Simulation summary

With r²SCAN, we obtain for the (110) face of orthorhombic ZrSSe (#74) (slab thickness = 10.7 Å) an E_surf of 0.51 J m⁻². Calculations on Sb4SSe2Te3 (Cm) with PBE+D3(BJ) yield a mean interlayer spacing ⟨d⟩ of 9.618 Å. Calculations on monoclinic LuZrAu₄ (#12) with r²SCAN (remark: doubtful: it includes the strain energy of another functional's geometry) yield a formation energy of -0.80 eV/atom. With PBEsol, we obtain for the (010) face of monoclinic ordered Sr₀.₅Ca₀.₅Cd₂Sb₂ (#12) (slab thickness = 7.0 Å) an electron affinity of 3.72 eV. With PBE+D3(BJ), we obtain for the (001) surface of rock-salt CsCl (Fm-3m) (3.4 Å film) a valence band maximum below the vacuum level of 5.35 eV. As measured, CsCl (Pm-3m) has an ionisation energy of 7.71 eV (photoelectric threshold). Calculations on the (110) surface of Mo (Im-3m) (8.9 Å film) with PBEsol yield an electronic density of states near the Fermi level (within about 0.2 eV) of 0.937 states/eV per atom. Calculations on monoclinic ordered Hf₀.₅Zr₀.₅SiO₄ (#6) with r2SCAN+D3(BJ) yield a formation energy of -3.25 eV/atom. With PBE, we obtain for CuPt-ordered In₀.₅Ga₀.₅Sb (remark: doubtful) an electronic density of states near the Fermi level (within about 0.2 eV) of 0.017 states/eV per atom. Calculations on the (110) surface of BeZnO2 (I-42d) (9.0 Å film) with HSE06@PBE yield a calculated direct band gap of 4.701 eV. With PBE, we obtain for the (112̄0) face of trigonal TaWN₂ (#156) (slab thickness = 4.6 Å) a work function φ of 3.46 eV. Calculations on the (100) surface of YNbO4 (P21) (10.2 Å film) with PBE yield a valence band maximum below the vacuum level of 6.85 eV. Calculations on rhombohedral Sn₂CGe (#160) with PBE+D3(BJ) yield an electronic density of states near the Fermi level (within about 0.4 eV) of 0.197 states/eV per atom. Calculations on tetragonal Sr₂Mg₃InAg₂ (#107) with MACE-MPA-0 (machine-learned potential) yield a volume per atom of 26.5 Å³/atom. Calculations on the (100) face of orthorhombic TiPdSi₂ (#31) (slab thickness = 7.8 Å) with r²SCAN yield an electronic density of states near the Fermi level (within about 0.2 eV) of 0.406 states/eV per atom. With r²SCAN, we obtain for cubic BAs (F-43m) a lattice constant a of 4.787 Å, a ρ of 5.192 g/cc, a mean NN distance of 2.073 Å and a shortest interatomic distance of 2.073 Å. Measurements on BAs (F-43m) find a = 4.777 Å and a density of 5.22 g/cm³ (zincblende, 300 K). Calculations on the (112̄0) face of ZnGeO₃ ilmenite (slab thickness = 7.5 Å) with PBEsol yield an E_surf of 1.19 J m⁻². Calculations on an ultrathin sheet of monoclinic SnPtS₄ (#10) (3 layers thick) with PBE+D3(BJ) yield a me* of 0.64 m₀. With LDA, we obtain for the (11-20) surface of Zn2AsBr (R3m) (8.1 Å film) a mean NN distance of 2.363 Å, a slab thickness d between the centres of the outermost atoms of 7.030 Å and a shortest interatomic distance of 2.297 Å. Calculations on monoclinic NbP₂ (#12) with MACE-MPA-0 (machine-learned potential) yield a volume per atom of 15.9 Å³/atom. With rSCAN, we obtain for a sheet of rhombohedral Bi2Se3 (R-3m) (2 layers) a calculated direct band gap of 0.811 eV. When Bi2Se3 (tetradymite-type, 6 quintuple layers, R-3m) is measured, the optical gap is 0.5 eV (few layers, film, 6 layers, optical absorption). With PBE, we obtain for a K_Cs center in cubic CsHg₂ (#227) (1 in every 8 substituted) (remark: doubtful) a substitution energy E_sub of -0.05 eV. With PBE, we obtain for the (112̄0) face of hexagonal YGa₂ (#191) (slab thickness = 4.2 Å) (remark: doubtful) an electronic density of states near the Fermi level (within about 0.2 eV) of 0.929 states/eV per atom. Calculations on the (100) face of monoclinic Ga₂O₃ (slab thickness = 11.9 Å) with LDA yield an electron affinity of 5.23 eV. In the lab, the (100) surface of Ga2O3 (C2/m) shows an electron affinity of 4 eV (single crystal, (100) face, photoemission spectroscopy). Calculations on orthorhombic TiAg₃ (#44) with PBE yield an average nearest-neighbor distance around Ag (CN = 12) of 2.923 Å. With revPBE, we obtain for monoclinic V₂NbTe₆ (#12) an electronic density of states near the Fermi level (within about 0.4 eV) of 0.527 states/eV per atom. With HSE06@PBE, we obtain for the (100) face of orthorhombic ordered Si₀.₅Ge₀.₅O₂ (#65) (slab thickness = 12.3 Å) an electron affinity of 5.00 eV. Calculations on the (100) face of tetragonal SrPd₂P₂ (#139) (slab thickness = 6.3 Å) with PBEsol yield a work function φ of 3.80 eV. With LAK, we obtain for a v_C (q = 0) center (next to 1 Nb and 3 Si) in rhombohedral NbSiC₂ (#160) (28-site supercell, all Δμ = 0 relative to the elemental phases) (remark: doubtful: it includes the strain energy of another functional's geometry) a formation energy E_f of 1.35 eV. Calculations on a Te_As center (site 2 of 3) in monoclinic ordered AlP₀.₅As₀.₅ (#6) (1 in every 6 substituted) with SCAN (remark: doubtful) yield a net magnetic moment of the simulation cell (spin only) of 0.383 μ_B and a largest on-site spin moment of 0.009 μ_B. With PBEsol, we obtain for rhombohedral BAlAsSb (#160) a calculated bandgap energy of 0.62 eV. With LAK, we obtain for a Si_Ge center (3-fold site) in hexagonal Cr₃Ge₂ (#187) (1 in every 12 substituted) an electronic density of states near the Fermi level (within about 0.4 eV) of 0.669 states/eV per atom. With r2SCAN+rVV10, we obtain for the (0001) face of hexagonal Mg₃Au (#194) (slab thickness = 12.8 Å) a calculated bandgap energy of 0.00 eV.